Tl4CdV5O15Cl (P4): calculated and measured properties

Volume: calculated: r²SCAN 17.59 Å³/atom | experiment: 17.40 Å³/atom (diffraction)